First-principles data

Q: What does DFT (r2SCAN) give for PbSi3CGe3 (space group Amm2, No. 38)?
A: The lowest zone-centre optic mode frequency (negative when imaginary) is 52.07 cm^-1.

Task: estimate the DFT-PBEsol result for InSnNi (space group Imma, No. 74).
Answer: lowest zone-centre optic mode frequency (negative when imaginary) -41.45 cm^-1

Q: What does DFT (r2SCAN) give for Ni2CaSi (space group Pmmn, No. 59)?
A: The lowest zone-centre optic mode frequency (negative when imaginary) is 96.09 cm^-1.

Q: What does DFT (r2SCAN) give for spinel magnesium orthogermanate (-1% (001) biaxial strain)?
A: The lowest zone-centre optic mode frequency (negative when imaginary) is 212.5 cm^-1, the average high-frequency dielectric constant is 3.159, the zero-frequency electronic refractive index (directional average) is 1.777 and the refractive index difference n_e − n_o is 0.010.
As measured, unstrained Mg2GeO4 (Fd-3m) has a refractive index of 1.769 (powder, at 589 nm, grain immersion in white light).

Task: estimate the DFT-PBEsol result for MgSb2 (space group Pna21, No. 33).
Answer: lowest zone-centre optic mode frequency (negative when imaginary) 24.03 cm^-1

Task: estimate the DFT (r2SCAN) result for PbCaC4N4S4 (space group C2, No. 5).
Answer: lowest zone-centre optic mode frequency (negative when imaginary) 42.92 cm^-1

Q: What does SevenNet-l3i5 (machine-learned potential) give for Cd2OTe (space group I-42d, No. 122)?
A: The lowest zone-centre optic mode frequency (negative when imaginary) is 36.74 cm^-1.

Task: estimate the SevenNet-0+D3(BJ) (machine-learned potential) result for spinel zinc gallate.
Answer: lowest zone-centre optic mode frequency (negative when imaginary) 114.8 cm^-1

Q: What does hybrid DFT (HSE06) give for Ag5Pb (space group R32)?
A: The lowest zone-centre optic mode frequency (negative when imaginary) is 51.25 cm^-1.

Q: What does DFT (LDA) give for fluorine (space group Cmce, No. 64) (under 3 GPa pressure)?
A: The lowest zone-centre optic mode frequency (negative when imaginary) is 65.03 cm^-1.

Task: estimate the DFT-PBEsol result for NaScSe2 (space group R3m, No. 160) (in the ScAgSe2 lattice).
Answer: lowest zone-centre optic mode frequency (negative when imaginary) 81.09 cm^-1, average high-frequency dielectric constant 6.781, zero-frequency electronic refractive index (directional average) 2.604 and refractive index difference n_e − n_o -0.645

Q: What does GFN1-xTB (tight binding) give for Nb (space group Fddd) (+1.5% biaxial strain in the (010) plane, other dimensions held) (remark: doubtful: it relaxed to a cell whose proportions differ from the given one's by over 8%)?
A: The lowest zone-centre optic mode frequency (negative when imaginary) is 36.44 cm^-1.

Q: What does DFT (r2SCAN) give for AlNiRuMn (space group F-43m, No. 216) (+0.75% uniaxial deformation along [001])?
A: The lowest zone-centre optic mode frequency (negative when imaginary) is 208.7 cm^-1.

Task: estimate the DFT-PBEsol result for Bi2CdCa2 (space group Cmc21, No. 36) (in the Sr2CdBi2 lattice).
Answer: lowest zone-centre optic mode frequency (negative when imaginary) 35.85 cm^-1

Q: What does MACE-MPA-0+D3(BJ) (machine-learned potential) give for aluminum niobate (space group Cmmm, No. 65)?
A: The lowest zone-centre optic mode frequency (negative when imaginary) is 50.19 cm^-1.

Q: What does DFT (r2SCAN) give for alpha-ThSi2-type lanthanum digermanide (space group I41/amd, No. 141)?
A: The lowest zone-centre optic mode frequency (negative when imaginary) is 59.57 cm^-1.

Q: What does PET-MAD-S 1.6+D3(BJ) (machine-learned potential) give for Hg3CdSeTe3 (space group Pmm2)?
A: The lowest zone-centre optic mode frequency (negative when imaginary) is 19.61 cm^-1.

Task: estimate the DFT (r2SCAN) result for InCdWF6 (space group P312, No. 149) (remark: doubtful: the cells may be in different spin or electronic states, so their differences needn't come from the stated change).
Answer: lowest zone-centre optic mode frequency (negative when imaginary) -26.82 cm^-1

Task: estimate the hybrid DFT (HSE06) result for Zr3WC4 (space group Amm2, No. 38).
Answer: lowest zone-centre optic mode frequency (negative when imaginary) 100.3 cm^-1

Task: estimate the DFT-PBEsol result for RbCrS2 (space group R3m) (+1% biaxial strain in the (10-10) plane).
Answer: lowest zone-centre optic mode frequency (negative when imaginary) 82.38 cm^-1

Task: estimate the hybrid DFT (HSE06) result for SnMnF6 (space group P-1, No. 2) (in the CuSnF6 lattice).
Answer: lowest zone-centre optic mode frequency (negative when imaginary) 93.41 cm^-1

Task: estimate the DFT-PBEsol result for CsFrAt2 (space group P4/mmm, No. 123) (-0.8% (001) biaxial strain).
Answer: lowest zone-centre optic mode frequency (negative when imaginary) 30.34 cm^-1, average high-frequency dielectric constant 4.003, zero-frequency electronic refractive index (directional average) 2.001 and refractive index difference n_e − n_o 0.000

Q: What does hybrid DFT (HSE06) give for MgSr5S6 (space group C2/m, No. 12) (-2.4% uniaxial deformation along [010])?
A: The lowest zone-centre optic mode frequency (negative when imaginary) is 90.64 cm^-1.

Task: estimate the rVV10 result for HCl (space group Cmc21) (at 1 GPa).
Answer: lowest zone-centre optic mode frequency (negative when imaginary) 78.69 cm^-1

Task: estimate the PET-MAD-S 1.6 (machine-learned potential) result for MoAs2 (space group Fd-3m).
Answer: lowest zone-centre optic mode frequency (negative when imaginary) -40.75 cm^-1

Task: estimate the DFT-PBEsol result for SnGaTi4 (space group P-6m2, No. 187) (-4.5% (11-20) biaxial strain).
Answer: lowest zone-centre optic mode frequency (negative when imaginary) 93.25 cm^-1

Q: What does SG4 give for NbRu2 (space group Fd-3m)?
A: The lowest zone-centre optic mode frequency (negative when imaginary) is -118.7 cm^-1.

Task: estimate the hybrid DFT (HSE06) result for GaCuIr2 (space group Fm-3m, No. 225) (in the Ir2CuAl lattice).
Answer: lowest zone-centre optic mode frequency (negative when imaginary) 134.1 cm^-1

Task: estimate the hybrid DFT (HSE06) result for MgCd2Se3 (space group Cmc21) (+2% biaxial strain in the (001) plane, other dimensions held).
Answer: lowest zone-centre optic mode frequency (negative when imaginary) 43.41 cm^-1

Q: What does MACE-MPA-0 (machine-learned potential) give for Ti4N2PAs (space group P-6m2)?
A: The lowest zone-centre optic mode frequency (negative when imaginary) is 137.4 cm^-1.

Q: What does DFT-PBEsol give for Cu3CaB (space group P4mm, No. 99)?
A: The lowest zone-centre optic mode frequency (negative when imaginary) is 85.67 cm^-1.

Task: estimate the DFT (r2SCAN) result for Ca2BiSb2 (space group Immm) (+1.2% biaxial strain in the (100) plane).
Answer: lowest zone-centre optic mode frequency (negative when imaginary) 57.59 cm^-1